{"formula": "beta-CoGa", "case": "+2.4% strain applied along the [001] axis", "xc": "DFT-HSE06", "theoretical electronic band gap [eV]": 0.0}
{"formula": "trigonal MgLu2S3", "sg": "P-3m1", "xc": "DFT-r2SCAN", "theoretical electronic band gap [eV]": 0.0}
{"formula": "rhombohedral Ta3VCrN5", "sg": "R3m", "xc": "DFT-HSE06", "theoretical electronic band gap [eV]": 0.0}
{"formula": "trigonal Y3P2Bi", "sg": "P-3m1", "case": "1 GPa", "xc": "DFT-HSE06", "theoretical electronic band gap [eV]": 0.0}
{"formula": "Nb6InSn", "sg": "Pm-3", "xc": "HSEsol", "theoretical electronic band gap [eV]": 0.0}
{"formula": "orthorhombic MnNi5Ga6", "sg": "Immm", "xc": "HSE03", "remark": "not the ground state", "theoretical electronic band gap [eV]": 0.0}
{"formula": "monoclinic Fe2Pt3Pd7", "sg": "C2/m", "case": "[010], [100] shear strain component = +1.8%", "xc": "DFT (LDA)", "theoretical electronic band gap [eV]": 0.0}
{"formula": "In4P2BiSb", "sg": "Pmm2", "case": "-1.5% uniaxial strain along [100], other dimensions held", "xc": "DFT-PBEsol", "theoretical electronic band gap [eV]": 0.0}
{"formula": "orthorhombic dichromium boride", "case": "(001) biaxial strain, ε = +1.2%", "xc": "DFT-r2SCAN", "theoretical electronic band gap [eV]": 0.0, "experiment": "unstrained Cr2B (Fddd): band gap = 0 eV (a metal, no gap)"}
{"formula": "LaLiCdAs2", "sg": "P3m1", "case": "-1.5% biaxial strain in the (0001) plane", "xc": "SCAN", "theoretical electronic band gap [eV]": 1.0}
{"formula": "monoclinic Bi3SbS3", "sg": "P2_1/m", "case": "(100) biaxial strain, ε = +1%", "xc": "DFT-HSE06", "theoretical electronic band gap [eV]": 1.0}
{"formula": "orthorhombic Mg3SnF2", "sg": "Cmcm", "case": "1 GPa", "xc": "DFT-r2SCAN", "theoretical electronic band gap [eV]": 0.0}